Computed values

formula  space group  case  functional  remark  result  experimental value
monoclinic Al3CoIr2  C2/m, No. 12  uniaxially strained by +2.4% along [010]  DFT (PBEsol)  -  lattice constant a 12.45 Å; lattice parameter b 4.258 Å; c-axis lattice parameter 7.175 Å; mass density 11.23 g/cm3; nearest-neighbor distance averaged over all atoms 2.500 Å; shortest Al–X distance (X in the first shell) 2.467 Å  -
orthorhombic GeHfO8Si2  Immm, No. 71  -  PBEsol+U  -  frequency of the lowest Γ-point optical mode (negative values denote imaginary frequencies) 43.46 cm-1  -
trigonal O2SeSr3  P-3m1, No. 164  -  LAK  -  volume 22 A^3/atom  -
rhombohedral GaInNSb  R3m, No. 160  -  DFT (PBE)  -  near-Fermi-level density of states (DOS, window half-width ≈ 0.2 eV) 0.233 states/eV per atom  -
trigonal platinum disulfide  P-3m1, No. 164  -  DFT-LDA  -  volume 16 A^3/atom  volume = 18.26 Å³/atom (diffraction)
fct FePt  -  at 6 GPa  LDA (VWN)  -  near-Fermi-level density of states (DOS, window half-width ≈ 0.4 eV) 1.259 states/eV per atom; largest local magnetic moment (spin contribution) 2.779 μB  FePt (P4/mmm): ordered moment = 2.8 μB (for Fe, by neutron diffraction, on a bulk sample)
CuInSSe  Pmm2  -2.25% uniaxial strain along [100]  MACE-MPA-0 (machine-learned potential)  -  frequency of the lowest Γ-point optical mode (negative values denote imaginary frequencies) 55.15 cm-1  -
tetragonal hafnium oxide  -  at 8 GPa  rSCAN  -  electron effective mass 0.77 m_0  -
PbFe2ZrO6  R3  -  CHGNet 0.3.0 (machine-learned potential)  -  second-order elastic constant C44 28.59 GPa; ν_H 0.360; polycrystalline P-wave velocity 4.799 km/s; polycrystalline transverse sound velocity 2.245 km/s; Debye temperature from elastic wave velocities 323.3 K  -
cubic AlAu  Pm-3m, No. 221  -  revPBE+D3(BJ)  -  volume 15 A^3/atom  -
orthorhombic NbO4V  Cmmm, No. 65  -  MACE-MPA-0 (machine-learned potential)  -  volume 12 A^3/atom  -
L12 CuNi3  -  at 4 GPa  LDA (VWN)  -  mean Fermi velocity ⟨v_F⟩ 2.454 10⁵ m/s; largest local magnetic moment (spin contribution) 0.428 μB  -
GeSiN2O  Cc  -  PBEsol+D3(BJ)  doubtful: it includes the strain energy of another functional's geometry  ΔE vs. Cm order 11.68 meV per atom  -
thiospinel CuTi2S4  Fd-3m  +1% biaxial strain in the (001) plane  DFT (r2SCAN)  doubtful  near-Fermi-level density of states (DOS, window half-width ≈ 0.4 eV) 0.460 states/eV per atom  -
Sr2InMnO5F  Pmmm  -  MACE-MPA-0 (machine-learned potential)  not the ground state  G_H 64.88 GPa; VRH Young's modulus 162.3 GPa; ν_H 0.251; polycrystalline P-wave velocity 5.986 km/s; polycrystalline transverse sound velocity 3.451 km/s; Debye temperature from elastic wave velocities 478.7 K  -
tetragonal bismuth  P4/nmm, No. 129  -  DFT (r2SCAN)  doubtful  near-Fermi-level density of states (DOS, window half-width ≈ 0.4 eV) 0.548 states/eV per atom  -
orthorhombic Al3B5N8  Pmm2, No. 25  -  DFT (r2SCAN)  doubtful  hole eff. mass (directional harmonic avg.) 1.091 m_0  -
hexagonal tungsten mononitride  P63/mmc, No. 194  -4.5% (0001) biaxial strain, out-of-plane dimension fixed  DFT (PBEsol)  -  nearest-neighbor distance averaged over all atoms 2.107 Å; shortest W–X distance (X in the first shell) 2.092 Å; largest W–ligand distance in the first coordination shell 2.152 Å  -
monoclinic Ag8RbY  C2/m, No. 12  -  PET-OMAD-S (machine-learned potential)  -  formation energy from the elements 0.1 eV/atom  -
tetragonal Ba3Nb2O9Sn  P4/mmm, No. 123  -  DFT (PBEsol)  -  formation energy from the elements -2.8 eV/atom  -
Ge3Si3N8  Pm  -0.5% uniaxial strain along [001]  MACE-MPA-0 (machine-learned potential)  -  volume 12 A^3/atom  -
tetragonal LuNbO2Se2  P-4m2, No. 115  at 8 GPa  MACE-MPA-0 (machine-learned potential)  -  volume 18 A^3/atom  -
monoclinic Ge2SSb2SeTe3  Cm, No. 8  at 4 GPa  DFT (PBEsol)  -  volume 25 A^3/atom  -
Li2O  Fm-3m  -2% biaxial strain in the (111) plane  DFT (PBE)  without LO-TO splitting  maximum zone-center phonon frequency (no LO-TO splitting) 547 cm-1  unstrained Li2O (antifluorite, Fm-3m): highest zone-centre phonon = 520 cm⁻¹ (powder, Raman spectroscopy)
MoSSe  -  nanosheet  PBE0@PBE  doubtful  ionization potential 6.6 eV  -
monoclinic Ce3HfO8  C2/m, No. 12  -  DFT (r2SCAN)  -  volume 13 A^3/atom  -
monoclinic AsNi2PS2  P21, No. 4  -  PET-OMat-S (machine-learned potential)  without LO-TO splitting  maximum zone-center phonon frequency (no LO-TO splitting) 386 cm-1  -
AlB2-type molybdenum diboride  -  -  DFT-LDA  -  near-Fermi-level density of states (DOS, window half-width ≈ 0.4 eV) 0.490 states/eV per atom  -
Hf2TiO6  Immm  -  DFT (PBE)  -  volume 10 A^3/atom  -
cubic titanium dioxide  Fm-3m, No. 225  using the ZrO2 cell parameters  DFT-LDA  -  hole eff. mass (directional harmonic avg.) 0.572 m_0  unstrained TiO2 (anatase, I41/amd): hole mass = 0.8 m_e
HgZnSeTe  P2  -1.5% biaxial strain in the (001) plane  MACE-MPA-0 (machine-learned potential)  -  volume 27 A^3/atom  -
ScPb2SbO6  Imm2  -0.8% biaxial strain in the (100) plane  DFT (PBE)  -  volume 14 A^3/atom  -